Computed values

Task: estimate the DFT (PBEsol) result for LiPtF6 (R-3).
Answer: lattice constant c 13.50 angstrom, mass density 5.361 g/cm3 and average nearest-neighbor distance ⟨dNN⟩ 1.918 angstrom
As measured, LiPtF6 (R-3) has c = 13.592 Å (single crystal, 100 K, single-crystal X-ray diffraction).